First-principles data

* orthorhombic inverse perovskite Sr3SiO, +2.4% (001) biaxial strain: r²SCAN calculated E_gap 0.63 eV; vs experiment: unstrained Sr3SiO (Pnma): band gap = 0.84 eV (powder, diffuse reflectance)